{"compound": "L12 Ni3Fe", "space_group": "Pm-3m", "system": "-2% uniaxial strain along [110]", "method": "DFT-HSE06", "calculated energy gap [eV]": 0.00}
{"compound": "trigonal ordered BeCd0.5Zn1.5Te3", "space_group": "P3m1, trigonal", "system": "+4.5% shear strain between [1-100] and [11-20]", "method": "DFT-PBEsol", "remark": "doubtful", "orientationally averaged electronic relative permittivity εr,∞": 8.541, "n∞ (orientational average)": 2.923}
{"compound": "monoclinic TeCl", "space_group": "C2/m, monoclinic", "method": "DFT (LDA)", "highest zone-center phonon frequency of the computed cell [cm-1]": 275.5}
{"compound": "tetragonal BiAg3S4", "space_group": "I-42m, tetragonal", "method": "PET-MAD-S 1.6 (machine-learned potential)", "lowest ω_opt(Γ) (< 0 if imaginary) [cm-1]": 21.03}
{"compound": "rhombohedral InScS2", "space_group": "R3m, rhombohedral", "method": "MACE-MPA-0 (machine-learned potential)", "average volume per atom [Å³/atom]": 22.9}
{"compound": "monoclinic BaAuNaTeSe", "space_group": "P2, monoclinic", "method": "DFT-PBEsol", "remark": "doubtful", "directionally averaged hole effective mass (harmonic mean) [m_e]": 0.711}
{"compound": "rhombohedral SnSi8C", "space_group": "R3m, rhombohedral", "method": "BEEF-vdW", "average volume per atom [Å³/atom]": 19.8}
{"compound": "ZnMnSn", "space_group": "P4/nmm", "method": "TM", "remark": "not the ground state", "calculated energy gap [eV]": 0.00}
{"compound": "monoclinic NiSr2BaO4", "space_group": "C2/c, monoclinic", "system": "at 7.5 GPa", "method": "DFT-PBEsol", "largest local magnetic moment (spin contribution) [μ_B]": 1.212}
{"compound": "orthorhombic ordered Ba0.5Ca0.5BiO2I", "space_group": "Amm2, orthorhombic", "system": "+1% biaxial strain in the (001) plane", "method": "SevenNet-0 (machine-learned potential)", "strain energy [meV per atom]": 1.435, "mean in-plane stress σ∥ (positive = tensile) [GPa]": 0.936}
{"compound": "rhombohedral PbBaO3", "space_group": "R-3, rhombohedral", "method": "DFT-PBEsol", "calculated min. direct gap [eV]": 1.855}
{"compound": "cubic CuCo3N", "space_group": "Pm-3m, cubic", "method": "PBEsol+DMFT", "largest long-lived d-shell local moment in the paramagnetic state [μ_B]": 0.869, "largest equal-time local magnetic moment of any d shell [μ_B]": 1.601, "mass enhancement factor": 2.927}
{"compound": "triclinic CdZn3O2SeS", "space_group": "P1, triclinic", "method": "DFT-PBEsol", "me* [m_e]": 0.09}
{"compound": "trigonal ZrScN", "space_group": "P3m1, trigonal", "method": "DFT-PBEsol", "bulk modulus B0 [GPa]": 123}
{"compound": "rhombohedral AgCs2Br", "space_group": "R3m, rhombohedral", "method": "B3PW91", "calculated energy gap [eV]": 2.37}
{"compound": "cubic Ru4VTi3", "space_group": "Im-3m, cubic", "method": "DFT-PBEsol", "bulk modulus B0 [GPa]": 244}
{"compound": "Fr2RhF5", "space_group": "P4/mmm", "system": "-2% biaxial strain in the (001) plane", "method": "DFT-r2SCAN", "largest local magnetic moment (spin contribution) [μ_B]": 0.000, "strain energy [meV per atom]": 2.486, "mean in-plane stress σ∥ (positive = tensile) [GPa]": -0.886}
{"compound": "orthorhombic ordered AlP0.5Sb0.5", "space_group": "Pmc21, orthorhombic", "system": "at 4 GPa", "method": "WC", "average volume per atom [Å³/atom]": 23.2}
{"compound": "monoclinic ordered LiGaS1.5Se0.5", "space_group": "C2, monoclinic", "system": "+6.75% shear strain between [001] and [010]", "method": "SevenNet-0 (machine-learned potential)", "strain energy [meV per atom]": 6.310, "σ_shear [GPa]": 1.403}
{"compound": "tetragonal ordered GaSb0.5P0.5", "space_group": "I-42d, tetragonal", "method": "DFT-HSE06", "remark": "without LO-TO splitting", "maximum zone-center phonon frequency (no LO-TO splitting) [cm-1]": 360}
{"compound": "tetragonal PdTa", "space_group": "P4/nmm, tetragonal", "method": "EAM (force field)", "remark": "doubtful: it relaxed to a cell whose proportions differ from the given one's by over 8%", "average volume per atom [Å³/atom]": 17.1}
{"compound": "tetragonal AuPt5", "space_group": "P4/mmm, tetragonal", "system": "at 15 GPa", "method": "DFT-PBEsol", "average volume per atom [Å³/atom]": 14.6}
{"compound": "orthorhombic In3PAsSb", "space_group": "C222, orthorhombic", "method": "PET-OMat-S (machine-learned potential)", "bulk modulus B0 [GPa]": 46}
{"compound": "cubic Nb", "space_group": "Im-3m, cubic", "system": "+1.5% uniaxial strain along [001], other dimensions held", "method": "vdW-DF2", "N(E) within ~0.2 eV of EF [states/eV per atom]": 1.749, "mean Fermi velocity ⟨vF⟩ [10⁵ m/s]": 4.943, "ħω_p (directional average) [eV]": 8.471, "in-plane Drude plasma frequency [eV]": 8.505, "unscreened plasma frequency along c [eV]": 8.403, "orientation-averaged ρλ product [10⁻¹⁶ Ω m²]": 4.167, "experimental value": "unstrained Nb (Im-3m): plasma energy = 7.91 eV (from infrared Drude fit, optical), product of resistivity and mean free path = 3.72 10⁻¹⁶ Ω m² (the material constant of Mayadas et al.)"}